Calculated properties

* monoclinic Pd₃Co₃Si₂Ge in Pm, no. 6, sheared by +6.75% between the [001] and [010] axes: LDA DOS within ~0.2 eV of EF 0.852 states/eV per atom, spin polarization around the Fermi energy -36.41 %, maximum spin magnetic moment on a single atom 0.850 μB
* fcc Ni, uniaxial ε_[001] = +1.6%, ε⊥ = 0: RPBE DOS within ~0.2 eV of EF 1.695 states/eV per atom, ⟨vF⟩ 2.759 10⁵ m/s, spin polarization around the Fermi energy -80.46 %, maximum spin magnetic moment on a single atom 0.651 μB; vs lab value: unstrained Ni (Fm-3m): ordered moment = 0.6 μB (for Ni, reduced to saturation at 0 K)
* tetragonal YPd₃Ge in P4mm, no. 99, ε_biax = +3% in the (001) plane, all other strains zero: PBEsol DOS within ~0.2 eV of EF 0.577 states/eV per atom, strain energy per atom 22.34 meV/atom, average in-plane normal stress (+ tensile, − compressive) 6.078 GPa
* rhombohedral TaMoCSi in R3m, no. 160, (0001)-plane biaxial strain: +1.6%: PBEsol DOS within ~0.2 eV of EF 0.795 states/eV per atom, ⟨vF⟩ 3.707 10⁵ m/s, strain energy per atom 4.594 meV/atom, average in-plane normal stress (+ tensile, − compressive) 3.383 GPa